{"compound": "CdClF", "space_group": "P4/nmm", "method": "HSE06", "formation energy [eV per atom]": -1.68}
{"compound": "Li2C2O4", "space_group": "P21/c", "method": "HSE06+D3", "formation energy [eV per atom]": -1.69, "experiment": "formation enthalpy = -1375 kJ/mol (powder, 298.15 K, solution calorimetry)"}
{"compound": "Ca3Cu2Y5Zn2", "space_group": "P4/mmm", "method": "r²SCAN", "formation energy [eV per atom]": -0.15}
{"compound": "Al5NiZr", "space_group": "P4/mmm", "method": "PBEsol", "formation energy [eV per atom]": -0.48}
{"compound": "LiGaGe-type lithium zinc antimonide", "method": "r2SCAN+rVV10", "formation energy [eV per atom]": -0.44}
{"compound": "LuAl2GeSi", "space_group": "P3m1", "method": "r²SCAN", "formation energy [eV per atom]": -0.38}
{"compound": "Ni2SeTaTe", "space_group": "Pnma", "method": "r2SCAN+rVV10", "formation energy [eV per atom]": -0.51}
{"compound": "CuGa2Mg", "space_group": "Cmcm", "method": "r²SCAN", "formation energy [eV per atom]": -0.19}
{"compound": "BiSbTh", "space_group": "P4/nmm", "method": "r²SCAN", "formation energy [eV per atom]": -0.83}
{"compound": "Cl4GeI2Pb2", "space_group": "I4/mmm", "method": "r2SCAN+rVV10", "formation energy [eV per atom]": -0.98}
{"compound": "AcI", "space_group": "P6_3/mmc", "method": "r2SCAN+rVV10", "formation energy [eV per atom]": -1.24}
{"compound": "Li3SmSb2", "space_group": "P-3m1", "method": "r²SCAN", "formation energy [eV per atom]": -0.99}
{"compound": "Hf4PZn", "space_group": "I422", "method": "r²SCAN", "formation energy [eV per atom]": -0.67}
{"compound": "Lu2N2Pt", "space_group": "I4/mmm", "method": "r²SCAN", "formation energy [eV per atom]": -1.65}
{"compound": "PSc3", "space_group": "Pnma", "method": "PBE", "formation energy [eV per atom]": -0.82}
{"compound": "Ca2MgPN", "space_group": "Ima2", "method": "r²SCAN", "formation energy [eV per atom]": -1.13}
{"compound": "NaTaN2", "space_group": "P2/c", "method": "r²SCAN", "formation energy [eV per atom]": -1.12}
{"compound": "Li2Ge", "space_group": "Cmcm", "method": "r²SCAN", "formation energy [eV per atom]": -0.32}
{"compound": "Lu2NbOsRu2", "space_group": "P4/mmm", "method": "r²SCAN", "formation energy [eV per atom]": -0.43}
{"compound": "Ru2Al3", "space_group": "I4/mmm", "method": "r²SCAN", "formation energy [eV per atom]": -0.77}
{"compound": "SbSr2", "space_group": "I4/mmm", "method": "r²SCAN", "formation energy [eV per atom]": -1.05}
{"compound": "BiIMg2", "space_group": "R-3m", "method": "r²SCAN", "formation energy [eV per atom]": -0.61}
{"compound": "I2Lu2P", "space_group": "P-3m1", "method": "r2SCAN+rVV10", "formation energy [eV per atom]": -1.64}
{"compound": "BaP2Pa", "space_group": "Fd-3m", "method": "r²SCAN", "formation energy [eV per atom]": -1.36}
{"compound": "K3O3Sb", "space_group": "P2_13", "method": "r²SCAN", "formation energy [eV per atom]": -1.67}
{"compound": "Mo3S6Sb4Te2", "space_group": "P-6m2", "method": "PBEsol", "formation energy [eV per atom]": -0.49}
{"compound": "C2O2Tl", "space_group": "C2/m", "method": "r2SCAN+rVV10", "formation energy [eV per atom]": -0.66}
{"compound": "AcN3Tc", "space_group": "Pm-3m", "method": "r2SCAN+rVV10", "formation energy [eV per atom]": -0.83}
{"compound": "LiB6 (lithium hexaboride)", "space_group": "Cmmm", "method": "r²SCAN", "formation energy [eV per atom]": -0.18}
{"compound": "LiPTe2Zr2", "space_group": "R-3m", "method": "r²SCAN", "formation energy [eV per atom]": -1.33}
{"compound": "rhombohedral aluminum carbide", "method": "r2SCAN+rVV10", "formation energy [eV per atom]": -0.23, "experiment": "formation enthalpy = -209 kJ/mol (298 K)"}
{"compound": "NbO4Ta", "space_group": "Cmmm", "method": "r2SCAN+rVV10", "formation energy [eV per atom]": -2.83}